Calculated properties

Task: estimate the GW (G0W0@PBEsol) result for CaMg2Bi2 (P-3m1).
Answer: calculated smallest direct gap 1.030 eV

Task: estimate the DFT (PBEsol) result for orthorhombic GeSi2O6 (C222, No. 21) (P = 6 GPa).
Answer: calculated smallest direct gap 4.521 eV

Q: What does DFT (PBEsol) give for orthorhombic dicesium trisulfide (Cmc21, No. 36)?
A: The lowest optical phonon at the zone centre (negative if imaginary) is 30.16 cm⁻¹.

Task: estimate the DFT-LDA result for MgZnF4 (Cmmm).
Answer: lowest optical phonon at the zone centre (negative if imaginary) 58.78 cm⁻¹

In experiments on unstrained BaTiO3 (trigonal perovskite, R3m), the static permittivity is 500 (173 to 203 K, approximate, below 100 MHz).
Q: What does DFT (PBE) give for rhombohedral BaTiO3 (R3m) (+3% biaxial strain in the (0001) plane, other dimensions held)?
A: The static dielectric constant is 26.5.

Task: estimate the GW (G0W0@PBE) result for cubic HfNiGe (F-43m, No. 216) ((001)-plane biaxial strain: +1%).
Answer: calculated smallest direct gap 1.913 eV

Measurements on unstrained In2O3 (Ia-3) find an electronic permittivity of 4.08 (single crystal) and a refractive index of 2.1.
Q: What does DFT (PBE) give for corundum-type diindium trioxide ((0001)-plane biaxial strain: -2%) (remark: doubtful)?
A: The mean electronic relative permittivity is 5.043 and the long-wavelength refractive index (mean over directions) is 2.246.

Q: What does DFT (PBE) give for TiW3 (P2/m)?
A: The volume is 16.1 Å³/atom.

Q: What does optB86b-vdW give for stannite Cu2MnSnSe4 (I-42m)?
A: The magnetic moment is 0.59 μB/atom.

Q: What does PBE+U give for tetragonal LiTmMnO4 (P4/nmm, No. 129)?
A: The volume is 11.4 Å³/atom.

Q: What does PET-OMat-S (machine-learned potential) give for orthorhombic TiRu3O8 (Immm, No. 71) ((001)-plane biaxial strain: -0.8%)?
A: The volume is 10.6 Å³/atom.

Experimentally, unstrained LaAlO3 (Pm-3m) has a volume of 11.08 Å³/atom (diffraction).
Q: What does DFT (PBEsol) give for cubic LaAlO3 (Pm-3m) (+1% biaxial strain in the (111) plane)?
A: The volume is 10.9 Å³/atom.

Q: What does PET-OMat-S (machine-learned potential) give for monoclinic CoAu2Ag (C2/m, No. 12) (uniaxial [100] strain of -0.8%)?
A: The energy relative to the unstrained cell is 0.219 meV/atom and the uniaxial stress, positive in tension is -0.544 GPa.

Task: estimate the DFT (PBEsol) result for rhombohedral Fe4Ni (R-3m, No. 166) (remark: doubtful: it includes the strain energy of another functional's geometry).
Answer: formation energy 0.13 eV/atom

Q: What does DFT (PBEsol) give for tetragonal ordered BaIn0.5Ga0.5O2F (I4/mmm, No. 139)?
A: The calculated smallest direct gap is 1.480 eV.

Q: What does PBE+D3(BJ) give for rhombohedral InSbSe2Te (R3m, No. 160) ((0001)-plane biaxial strain: -1%) (remark: without LO-TO splitting)?
A: The highest zone-center phonon is 191 cm-1.

Task: estimate the PET-OMat-S (machine-learned potential) result for monoclinic Hf2TaNb2C5 (C2/m, No. 12) (remark: without LO-TO splitting).
Answer: highest zone-center phonon 665 cm-1

Q: What does r²SCAN+SOC give for hexagonal TiMoTe4 (P-6m2, No. 187) ((0001)-plane biaxial strain: +1.2%)?
A: The calculated band gap is 0.00 eV.

Q: What does RPBE give for trigonal TiCoNiSi6 (P3m1, No. 156) (P = 2.5 GPa)?
A: The density of states within about 0.2 eV of the Fermi level is 0.256 states/eV per atom.

Q: What does PBEsol0 give for LaLuAl2O6 (I-42m) (+1% biaxial strain in the (001) plane)?
A: The calculated smallest direct gap is 6.122 eV.

Task: estimate the HSE06 hybrid DFT result for a two-dimensional (2D) nanosheet of germanium(II) sulfide (with the lattice vectors of GeSe).
Answer: electron affinity 3.34 eV

Task: estimate the DFT (PBEsol) result for Na2WO4 (Fd-3m) (at 10 GPa).
Answer: calculated smallest direct gap 5.138 eV

Task: estimate the DFT (PBEsol) result for hexagonal Fe3C2Ge (P63/mmc, No. 194) (with the lattice vectors of Ti3C2Ge).
Answer: mean distance to the nearest neighbour 2.131 Å and mean distance from the Fe site to its first shell of neighbours 2.028 Å

Task: estimate the MACE-MPA-0 (machine-learned potential) result for orthorhombic VSbO2Se2 (Cmmm, No. 65).
Answer: highest zone-centre vibration of the computed cell 406.3 cm⁻¹